At the LAK level, fcc Ir (under biaxial strain of +0.75% in the (111) plane) shows a calculated band gap of 0.00 eV. As measured, unstrained Ir (fcc, Fm-3m) has a band gap of 0 eV (a metal, no gap). At the rSCAN level, GaAlP₂ (#115) (under biaxial strain of +1% in the (001) plane) shows a volume of 20.7 Å³ per atom. At the AM05 level, B2 MgTl (remark: without LO-TO splitting) shows a highest zone-center phonon of 153 cm⁻¹. According to RPBE+D3, SnF₄ (#139) (under an applied pressure of 2 GPa) (remark: doubtful) has a hole mass (harmonic mean over directions) of 3.091 m_e. According to PBEsol, TlNa₂ (#191) has a volume of 27.6 Å³ per atom. As measured, TlNa2 (C2221) has a volume of 30.14 Å³/atom (diffraction). At the PBEsol level, LaCrO₃ (#167) (+0.75% uniaxial strain parallel to [0001]) shows a lattice constant a of 5.466 Å, a lattice constant c of 13.22 Å, a density of 6.959 g/cm³, a mean distance to the nearest neighbour of 2.043 Å, a shortest distance from La to its first shell of neighbours of 2.415 Å and a longest distance from La to its first shell of neighbours of 2.728 Å. In experiments on unstrained LaCrO3 (R-3c), a = 5.53, c = 13.354 Å (diffraction). In experiments on unstrained LaCrO3 (perovskite, Pnma), the density is 6.74 g/cm³. According to PET-MAD-S 1.6 (machine-learned potential), SrHfMoO₆ (#216) has a bulk modulus of 188 GPa. At the r2SCAN+D3(BJ) level, CdHgSSe (#156) (+0.75% uniaxial strain parallel to [112̄0]) shows a calculated smallest direct gap of 0.155 eV. At the rigid-ion Morse (force field) level, MgZn4O5 (R3m) (+1% biaxial strain in the (0001) plane) shows a volume of 11.9 Å³ per atom. According to PBEsol, an isolated sheet of MoS₂ (-1.5% uniaxial strain along the shortest lattice vector) (remark: without LO-TO splitting) has a highest zone-center phonon of 477 cm⁻¹. According to GW (G0W0 from PBE), scheelite-type NaO₄I has a calculated smallest direct gap of 4.254 eV. According to GW (G0W0 from PBE), α-CsPbBr₃ (under biaxial strain of +3% in the (111) plane) has a calculated smallest direct gap of 2.365 eV.